K2MnO4 (Pnma): calculated and measured properties

### Curie-Weiss temperature
| source | value | notes |
|---|---|---|
| r2SCAN+U | 5.3 K | calculated |
| measured | -7 K | - |

### Volume
| source | value | notes |
|---|---|---|
| r2SCAN | 16.33 Å³/atom | calculated |
| r2SCANh | 16.26 Å³/atom | calculated |
| r2SCAN+U | 16.34 Å³/atom | calculated |
| measured | 16.65 Å³/atom | diffraction |

### Density
| source | value | notes |
|---|---|---|
| r2SCANh | 2.88 g/cm³ | calculated |
| r2SCAN | 2.86 g/cm³ | calculated |
| r2SCAN+U | 2.86 g/cm³ | calculated |
| measured | 2.8 g/cm³ | 296 K |

### Formation energy
| source | value | notes |
|---|---|---|
| r2SCAN+U | -1.686 eV/atom | calculated |
| r2SCAN | -1.824 eV/atom | calculated |
| r2SCANh | -1.683 eV/atom | calculated |
| measured | -1180 kJ/mol, or -1.747 eV/atom | formation enthalpy, orthorhombic |